First-principles data

DFT (PBEsol) gives tellurium(IV) oxide (TeO2) [#5] (pressure: 6 GPa) a volume of 13.2 Å³/atom. Experiment gives TeO2 (P41212) at ambient pressure a volume of 14.70 Å³/atom (diffraction). HSE06 hybrid DFT gives MgOF [#12] a calculated smallest direct gap of 6.617 eV. HSE06 hybrid DFT predicts that trimagnesium dinitride (Mg3N2) [#167] has a calculated smallest direct gap of 2.352 eV. When Mg3N2 (Ia-3) is measured, the band gap is 2.8 eV. PET-OMat-S (machine-learned potential) predicts that SrCoF6 [#166] (uniaxially strained by +0.75% along [1-100]) has an energy relative to the unstrained cell of 0.070 meV/atom and a uniaxial stress, positive in tension of 0.191 GPa. TASK gives Mg4HgSe2Te3 [#44] a mean electron mass of 0.31 m_e. SevenNet-0 (machine-learned potential) predicts that HfVSe4 [P2/m] (remark: doubtful: it includes the strain energy of another functional's geometry) has an energy of formation of -0.98 eV/atom. r2SCAN meta-GGA predicts that SbGa2Al2N5 [#160] has an energy of formation of -0.63 eV/atom. r2SCAN+rVV10 gives NbSe2H [#160] a mean electron mass of 0.60 m_e.